Simulation summary

Q: What does r2SCAN+rVV10 give for the (110) facet of Fe1 Ni5 [P4/mmm] (slab thickness = 3.5 Å)?
A: The magnetization M is 1.15 μB/atom.

Q: What does HSE12s give for the (110) facet of Co1 Ir4 [I4/m] (slab thickness = 12.6 Å)?
A: The magnetization M is 0.51 μB/atom.

Task: estimate the BEEF-vdW result for Fe1 Mn2 Ni2 [C2/m].
Answer: magnetization M 0.69 μB/atom

Q: What does DFT (PBEsol) give for the (11-20) facet of Co3 Ni1 Ru2 [P3m1] (slab thickness = 5.2 Å)?
A: The magnetization M is 0.94 μB/atom.

Q: What does DFT (PBEsol) give for the (110) facet of Al3 Co1 Ir1 Rh1 [P4mm] (slab thickness = 8.3 Å)?
A: The magnetization M is 0.05 μB/atom.

Q: What does DFT (PBEsol) give for Co1 F8 Mg2 Zn1 [P-1]?
A: The magnetization M is 0.25 μB/atom.

Task: estimate the r2SCAN+rVV10 result for the (110) facet of manganese gallate [C2/m] (slab thickness = 14.3 Å) (remark: not the ground state).
Answer: magnetization M 0.71 μB/atom

Task: estimate the r2SCAN meta-GGA result for the (10-10) surface of Rb2LiTiCl6 [P-3m1] (6.0 Å film).
Answer: magnetization M 0.10 μB/atom

Task: estimate the r2SCAN meta-GGA result for a (0001)-oriented slab of Co9 Nb2 Ta1 (≈12-Å-thick layer, indices in the ordered crystal's lattice basis).
Answer: magnetization M 0.52 μB/atom

Task: estimate the optB86b-vdW+U result for a sheet of NiCO5 [P1] (2 layers) (remark: doubtful: the run may have ended in a false, metastable or unconverged electronic or spin state).
Answer: magnetization M 0.29 μB/atom

Q: What does DFT (PBEsol) give for MnFeAl2 [Cmcm]?
A: The magnetization M is 0.66 μB/atom.
Measurements on MnFeAl2 (alloy, Pm-3m) find a saturation moment per atom of 0.44 μB (2 K, SQUID).

Q: What does DFT (PBEsol) give for Fe1 La2 O4 [I4/mmm]?
A: The magnetization M is 0.39 μB/atom.

Q: What does r2SCAN meta-GGA give for the (110) facet of Fe5 Pd1 Pt4 [P4/mmm] (slab thickness = 7.6 Å)?
A: The magnetization M is 1.81 μB/atom.

Q: What does WC give for the (11-20) facet of Fe1 O2 Pt1 [R-3m] (slab thickness = 6.9 Å)?
A: The magnetization M is 0.89 μB/atom.

Task: estimate the DFT-LDA result for Ag1 In1 Ni3 [C2/m].
Answer: magnetization M 0.00 μB/atom

Q: What does r2SCAN meta-GGA give for a (100)-oriented slab of Ga1 Mn1 Pd2 (t_film ≈ 8 Å, surface ∥ parent {110}_tet)?
A: The magnetization M is 1.17 μB/atom.

Q: What does r2SCAN meta-GGA give for B1 Cr1 F6 Tl1 [P1]?
A: The magnetization M is 0.44 μB/atom.

Task: estimate the DFT (PBEsol) result for the (001) facet of Cr1 Hf1 P1 [Pnma] (slab thickness = 11.2 Å).
Answer: magnetization M 0.10 μB/atom

Task: estimate the r2SCAN+SOC result for rhombohedral neodymium oxyfluoride [R-3m].
Answer: magnetization M 1.00 μB/atom

Task: estimate the r2SCAN meta-GGA result for Ga6 Mn1 Zn6 [C2/m].
Answer: magnetization M 0.24 μB/atom

Task: estimate the DFT (PBEsol) result for a (110)-oriented slab of As1 Mn1 Mo1 (thickness ≈ 8 Å, indices referred to the ordered cell, Cr substituted for the outermost Mn).
Answer: magnetization M 0.28 μB/atom

Task: estimate the HSE12 result for a (010)-oriented slab of Ru2 Si1 (~8 Å thick, outermost Ru replaced by Co).
Answer: magnetization M 0.59 μB/atom

Q: What does BEEF-vdW give for the (001) facet of Nb1 O4 V1 [I41/a] (slab thickness = 12.6 Å)?
A: The magnetization M is 0.33 μB/atom.

Q: What does DFT-LDA give for a two-dimensional (2D) nanosheet of silver chromium thiophosphate [P2/c] (2 ML) (remark: not the ground state)?
A: The magnetization M is 0.30 μB/atom.

Task: estimate the LDA (VWN) result for NpP [Pm-3m].
Answer: magnetization M 1.85 μB/atom

Q: What does HSE06 hybrid DFT give for the (100) facet of Cr2 O8 Sr3 [C2] (slab thickness = 12.9 Å)?
A: The magnetization M is 0.15 μB/atom.

Q: What does optPBE-vdW give for Cu1 Ge1 Mn1 Ni1 O6 [R3] (remark: not the ground state)?
A: The magnetization M is 0.49 μB/atom.

Task: estimate the r2SCAN meta-GGA result for the (110) surface of HfCrFeAl [F-43m] (8.6 Å film) (remark: doubtful).
Answer: magnetization M 0.98 μB/atom

Q: What does r2SCAN+rVV10 give for Fe3 In2 Ni3 Pt8 [Fmm2]?
A: The magnetization M is 0.90 μB/atom.

Task: estimate the DFT (PBEsol) result for Fe2 Ir1 Pt3 Rh3 [Cm] (remark: not the ground state).
Answer: magnetization M 0.70 μB/atom

Task: estimate the r2SCAN meta-GGA result for the (110) facet of Co1 Fe1 Sb2 Ti2 [I-42d] (slab thickness = 8.3 Å) (remark: doubtful).
Answer: magnetization M 0.17 μB/atom

Task: estimate the r2SCAN meta-GGA result for a (001)-oriented slab of Al2 Ge1 Mn1 (thickness ≈ 8 Å, indices referred to the ordered cell, Ga substituted for the outermost Al).
Answer: magnetization M 0.80 μB/atom